Calculated properties

[r2SCAN+D3(BJ)] Ta6Te3S (Amm2, no. 38), ε_[010] = -3%, uniaxial (remark: doubtful): ΔE vs. the undeformed cell = 13.18 meV per atom
[optB88-vdW] AgCuTi (P63/mmc, no. 194): density of states N(E) averaged over approximately EF ± 0.4 eV = 0.802 states/eV per atom, mixing energy relative to TiCu2 and TiAg2 in the P6/mmm structure = 23.29 meV per atom
[r2SCAN meta-GGA] GaAgCsFrF6 (F-43m, no. 216): static εr = 7.9
[r2SCAN meta-GGA] CdNi2Ca (R-3m, no. 166): volume per atom = 19.6 Å3/atom
[DFT (PBEsol)] ZrTiO4 (C2), +3% biaxial strain in the (001) plane: calculated band gap = 2.81 eV; vs experiment: unstrained ZrTiO4 (alloy, Pbcn): band gap = 3.65 eV (diffuse reflectance at room temperature)
[AK13] CdCa2As2 (Cmc21, no. 36): ⟨ε∞⟩ = 8.192, isotropically averaged refractive index n(λ → ∞) = 2.862
[HSE06 hybrid DFT] Sn2ZrGeO8 (I-4, no. 82): calculated band gap = 4.01 eV
[r2SCAN meta-GGA] Ni2AuSn (Cmcm): ΔEf = -0.05 eV per atom